Computed values

HSEsol gives BaSm2ZnO5 (Pnma) a lattice constant a of 12.433 Å, a lattice constant b of 5.746 Å and a lattice constant c of 7.139 Å. Measurements on it find a = 12.575, b = 5.804, c = 7.198 Å (diffraction, on the paper's own axes).
r²SCAN+D4 predicts that LiLuF4 (I41/a) has a lattice constant a of 5.098 Å and a lattice constant c of 10.497 Å. Measurements on it find a = 5.13, c = 10.55 Å.
rev-vdW-DF2 gives cerussite (PbCO3) (Pnma) a lattice constant a of 6.103 Å, a lattice constant b of 5.210 Å and a lattice constant c of 8.532 Å. When PbCO3 (Pnma) is measured, a = 6.141, b = 5.179, c = 8.492 Å (diffraction, on the paper's own axes).
HSE06+D3 predicts that 1T-tin diselenide (P-3m1) has a lattice constant a of 3.784 Å and a lattice constant c of 5.962 Å. As measured, it has a = 3.81, c = 6.14 Å (single crystal).
rVV10 predicts that tetragonal zircon BiVO4 (I41/amd) has a lattice constant a of 7.379 Å and a lattice constant c of 6.534 Å. Experimentally, it has a = 7.3, c = 6.457 Å (powder).
MS2 gives chalcopyrite silver aluminum sulfide a lattice constant a of 5.715 Å and a lattice constant c of 10.342 Å. Experimentally, it has a = 5.707, c = 10.28 Å (chalcopyrite, 298 K).
BEEF-vdW gives defect chalcopyrite zinc thiogallate (I-4) a lattice constant a of 5.393 Å and a lattice constant c of 10.542 Å. In the lab, it shows a = 5.274, c = 10.44 Å (defect chalcopyrite, 298 K, structure uncertain).
r²SCAN+rVV10 gives ZrPt (Cmcm) a lattice constant a of 3.422 Å, a lattice constant b of 10.366 Å and a lattice constant c of 4.274 Å.
r²SCAN0 gives K2CuIn3Se6 (C2/c) a lattice constant a of 11.527 Å, a lattice constant b of 11.534 Å, a lattice constant c of 21.311 Å and a cell angle β of 97.81 degrees.
B3LYP predicts that wolframite-type MgMoO4 (P2/c) has a lattice constant a of 4.714 Å, a lattice constant b of 5.760 Å, a lattice constant c of 4.913 Å and a cell angle β of 90.13 degrees.
revTPSS predicts that L12 ThRh3 has a lattice constant a of 4.075 Å. As measured, it has a = 4.173 Å (diffraction).
DFT (r2SCAN) predicts that Magnéli phase V5O9 has a lattice constant a of 5.484 Å, a lattice constant b of 6.984 Å, a lattice constant c of 8.365 Å, a cell angle α of 69.44 degrees, a cell angle β of 74.99 degrees and a cell angle γ of 70.58 degrees. Experiment gives it a = 5.467, b = 7.007 Å (X-ray diffraction, on the paper's own axes).